1. Hf$_2$TiRh in P4/mmm: r2SCAN-L density of states N(E) averaged over approximately E$_F$ ± 0.2 eV 1.223 states/eV per atom
2. ZnPt$_5$P in P4/mmm: TM density of states N(E) averaged over approximately E$_F$ ± 0.2 eV 0.420 states/eV per atom
3. ZrTaNb$_2$N$_4$ in P3m1: OFR2 enthalpy of formation -1.49 eV atom⁻¹
4. NaCuC$_2$ in P4/mmm, -2% biaxial strain in the (110) plane: DFT-HSE06 calculated band gap 1.93 eV
5. CuAuHgSiSe$_4$ in I-4: DFT-PBEsol Debye temperature from elastic wave velocities 190.5 K
6. Sr$_2$Li$_2$MgO$_2$Se$_2$ in I4/mmm: DFT-PBEsol elastic stiffness c13 28.25 GPa, elastic stiffness c33 80.82 GPa, elastic stiffness c44 43.54 GPa, VRH Poisson's ratio 0.194, longitudinal sound speed in the polycrystalline material 5.332 km s⁻¹, isotropic aggregate V$_S$ 3.287 km s⁻¹
7. Sc2GeTe in P63/mmc, +3.6% uniaxial strain along [11-20]: MACE-MPA-0 (machine-learned potential) energy relative to the unstrained structure 8.263 meV per atom, uniaxial tensile stress (negative in compression) 3.120 GPa
8. WNi6Zn in P4/mmm, -1% biaxial strain in the (001) plane: DFT-HSE06 (remark: without LO-TO splitting) highest phonon wavenumber at q = 0 (without LO–TO splitting) 285 cm^-1
9. WAu$_3$ in Pmmm: DFT-r2SCAN calculated band gap 0.00 eV
10. AgCu$_2$PS$_4$ in I-42m: GW (G0W0@PBE) calculated E$_g$^dir 2.136 eV
11. HfCuAl in P-6m2: SevenNet-l3i5 (machine-learned potential) modulus of rigidity (Hill average) 47.75 GPa, E$_{VRH}$ 127.7 GPa, elastic stiffness c11 190.4 GPa, elastic stiffness c12 96.02 GPa, elastic stiffness c13 107.6 GPa, elastic stiffness c33 169.9 GPa
12. 3R-tungsten diselenide in R3m, +0.5% biaxial strain in the (0001) plane: HSE06+D3(BJ) atomic volume 19.0 A^3/atom [experimental value: unstrained WSe2 (P63/mmc): volume = 20.15 Å³/atom (diffraction)]
13. BaCa$_8$AsP$_5$ in P1: DFT-PBEsol atomic volume 27.4 A^3/atom
14. AlB2-type hafnium diboride, +1.5% biaxial strain in the (10-10) plane: DFT-HSE06 calculated band gap 0.00 eV [experimental value: unstrained HfB2 (P6/mmm): band gap = 0 eV (a metal, no gap)]
15. In$_4$GaAs$_5$ in I-4: DFT-HSE06 atomic volume 27.2 A^3/atom
16. Sr$_2$H$_4$Se$_3$S in Cm: HSE06+D3(BJ) (remark: doubtful) conduction-band effective mass 0.54 m₀